First-principles data

Within SevenNet-l3i5 (machine-learned potential), Ta3NbO10 in Amm2 ((001) in-plane biaxial strain of +0.8%) is found to have a volume per atom of 18.1 Å³/atom.

Within RPBE, SiSn in P3m1 is found to have a calculated band gap of 0.00 eV.

Within HSE06 hybrid DFT, LiGaSSe in I212121 is found to have a calculated band gap of 3.44 eV.

β-tin-type indium antimonide ((001) in-plane biaxial strain of -0.8%) was studied in PBE+D3(BJ), where its volume per atom equals 26.6 Å³/atom. In the lab, unstrained InSb (F-43m) shows a volume of 33.85 Å³/atom (diffraction).